First-principles data

With HSE12, we obtain for germanium monophosphide in #160 (remark: doubtful) a calculated smallest valence-to-conduction band gap at the same k-point of 1.986 eV. In the lab, GeP (C2/m) shows a band gap of 0.9 eV.

With HSE, we obtain for Ag2TeI4(101) in #87 (11.0 Å film) a calculated smallest valence-to-conduction band gap at the same k-point of 2.536 eV.

Calculations on Pb2CdSeTe2 in #12 with HISS yield a calculated smallest valence-to-conduction band gap at the same k-point of 1.313 eV and a hole effective mass (harmonic mean over directions) of 0.240 m_0.

With HSE12s, we obtain for Li3LaAs2(10-10) in #164 (14.9 Å film) a calculated smallest valence-to-conduction band gap at the same k-point of 0.938 eV.